* In3GaP4 (Cm): PET-MAD-S 1.6 (machine-learned potential) volume 24 Å³ per atom
* β-quartz GeO2: DFT (LDA) volume 16 Å³ per atom; vs observed: GeO2 (P42/mnm): volume = 9.22 Å³/atom (diffraction)
* GaInCu2O4 (P-3m1), -1.2% uniaxial strain along [1-100]: DFT-PBEsol lattice constant a 3.113 Å, lattice constant c 11.57 Å, density 6.373 g/cm³, mean distance to the nearest neighbour 1.896 Å, shortest distance from O to its first shell of neighbours 1.833 Å, longest distance from O to its first shell of neighbours 2.052 Å
* Cs2AuInI6 (Pmn21): DFT-PBE theoretical smallest direct gap 0.329 eV